Calculated properties

compound	symmetry	functional	atomic volume [Å³ per atom]	measured
ZnB2O4	R-3	r2SCAN	8.4	-
MoTcAs	Pnma, no. 62	r2SCAN	15.0	-
NaThIr	Cmcm, no. 63	r2SCAN+rVV10	27.8	-
CsOs2B2	I4/mmm, no. 139	r2SCAN+rVV10	20.6	-
MgZnO2	I41/amd	r2SCAN	9.5	-
CaLaSi	P63/mmc	r2SCAN	26.9	-
Nb3Rh2Hg2	I4/mmm, no. 139	r2SCAN+rVV10	17.1	-
CoRhO3	R3c, no. 161	r2SCAN	9.5	-
farringtonite Mg3(PO4)2	-	r2SCAN	12.1	volume = 12.18 Å³/atom (diffraction)
PdPtSi	C2/m	PBEsol	15.2	-
Ruddlesden-Popper Sr2CoO4	-	r2SCAN	12.7	-
LaN	R3m	r2SCAN	18.8	LaN (Fm-3m): volume = 18.62 Å³/atom (diffraction)